{"formula": "cubic TiPtAl2", "sg": "Fm-3m", "case": "+1% uniaxial strain along [110]", "xc": "AM05", "average DOS within approximately ±0.2 eV of the Fermi level [states/eV per atom]": 0.852, "mean Fermi velocity ⟨vF⟩ [10⁵ m/s]": 2.461, "spin polarisation of the electronic states near the Fermi level [%]": 45.43, "maximum atom-resolved spin moment [μB]": 1.272}
{"formula": "Ag2CuAl", "sg": "P4/mmm", "case": "at 4 GPa", "xc": "EAM (force field)", "cell volume per atom [Å³/atom]": 15}
{"formula": "HgTe5", "sg": "Pmna", "xc": "GGA-PBEsol", "heat of formation [eV atom⁻¹]": 0.1}
{"formula": "Sn2Ge2SeTe3", "sg": "Cm", "case": "-0.8% uniaxial strain along [001]", "xc": "PET-OMat-S (machine-learned potential)", "E(ε) − E(0) [meV per atom]": 0.172, "σ_uniaxial (tensile > 0) [GPa]": -0.232}
{"formula": "monoclinic SnPtCo2O4", "sg": "C2/m", "xc": "GGA-PBEsol", "minimum distance from Co to its nearest neighbors [Å]": 1.874, "maximum first-shell bond length around cobalt [Å]": 1.916}
{"formula": "rhombohedral Zr2Ni8AgGa", "sg": "R3m", "case": "-3% biaxial strain in the (0001) plane", "xc": "SevenNet-l3i5 (machine-learned potential)", "cell volume per atom [Å³/atom]": 13}
{"formula": "rhombohedral NaTiS2", "sg": "R-3m", "xc": "DFT-LDA", "calculated density [g/cm3]": 3.317, "mean nearest-neighbour (NN) spacing [Å]": 2.514, "unit-cell parameter a [Å]": 3.437, "unit-cell parameter c [Å]": 19.82, "⟨dNN⟩ (Ti site, 6-fold coordination) [Å]": 2.439, "experimental value": "a = 3.469, c = 20.58 Å (diffraction)"}
{"formula": "NiAs-type TiAs", "case": "+1.6% biaxial strain in the (0001) plane", "xc": "GGA-PBE", "frequency of the lowest Γ-point optical mode (negative values denote imaginary frequencies) [cm^-1]": 183.9}
{"formula": "Sr2HfZrO6", "sg": "Pmma", "xc": "GGA-PBE", "remark": "doubtful", "hole effective mass mh* harmonically averaged over directions [m_0]": 2.217}
{"formula": "gamma′-Ni4N", "xc": "GGA-PBE", "frequency of the lowest Γ-point optical mode (negative values denote imaginary frequencies) [cm^-1]": 125.8}
{"formula": "orthorhombic MgPbO2I2", "sg": "Pmm2", "xc": "DFT-LDA", "remark": "doubtful: it includes the strain energy of another functional's geometry", "heat of formation [eV atom⁻¹]": -1.4}
{"formula": "Al2Mo", "sg": "Fm-3m", "xc": "GGA-PBE", "average DOS within approximately ±0.2 eV of the Fermi level [states/eV per atom]": 0.964, "mean Fermi velocity ⟨vF⟩ [10⁵ m/s]": 3.883, "spin polarisation of the electronic states near the Fermi level [%]": -14.09}
{"formula": "cubic YAu2Cd", "sg": "Fm-3m", "xc": "MS2", "average DOS within approximately ±0.2 eV of the Fermi level [states/eV per atom]": 0.506, "mean Fermi velocity ⟨vF⟩ [10⁵ m/s]": 7.607}
{"formula": "tetragonal HfSn3O8", "sg": "P-4m2", "xc": "GW (G₀W₀@PBE)", "calculated Eg (direct) [eV]": 2.206}
{"formula": "rhombohedral In4PAsSb2", "sg": "R3m", "xc": "GGA-PBEsol", "calculated band gap [eV]": 0.0}
{"formula": "hexagonal Mg3ZnO4", "sg": "P-6m2", "xc": "GGA-PBEsol", "calculated band gap [eV]": 2.3}
{"formula": "3C-SiC", "sg": "F-43m", "case": "+1.5% uniaxial strain along [110]", "xc": "GGA-PBE", "calculated density [g/cm3]": 3.123, "mean nearest-neighbour (NN) spacing [Å]": 1.900, "minimum distance from C to its nearest neighbors [Å]": 1.900, "maximum first-shell bond length around carbon [Å]": 1.912, "average transverse strain [%]": -0.227, "experimental value": "unstrained SiC (cubic, F-43m): density 3.2 g/cm³ (298 K)"}
{"formula": "GeSc2S2Te2", "case": "2D form, +1% biaxial strain in its plane", "xc": "GGA-PBEsol", "E(ε) − E(0) [meV per atom]": 1.545, "mean in-plane 2D stress (positive = tensile) [N/m]": 1.559}
{"formula": "orthorhombic AlBSb2", "sg": "Pmma", "case": "at 3 GPa", "xc": "rev-vdW-DF2", "cell volume per atom [Å³/atom]": 21}
{"formula": "cubic YRh3C", "sg": "Pm-3m", "case": "+3% uniaxial strain along [111]", "xc": "PET-OMAD-S (machine-learned potential)", "cell volume per atom [Å³/atom]": 14}
{"formula": "rhombohedral Al2TeSe", "sg": "R3m", "xc": "vdW-DF-C09", "cell volume per atom [Å³/atom]": 28}
{"formula": "orthorhombic Pb4S2SeTe", "sg": "Pmm2", "case": "at 2 GPa", "xc": "PBE0@PBE", "calculated band gap [eV]": 1.0}
{"formula": "InAs", "case": "-2% biaxial strain in the (001) plane", "xc": "HSE", "calculated Eg (direct) [eV]": 0.472, "experimental value": "unstrained InAs (F-43m): band gap 0.36 eV"}
{"formula": "CoFeC4", "sg": "R-3m", "xc": "PET-OMat-S (machine-learned potential)", "remark": "without LO-TO splitting", "maximum zone-center phonon frequency (no LO-TO splitting) [cm^-1]": 572}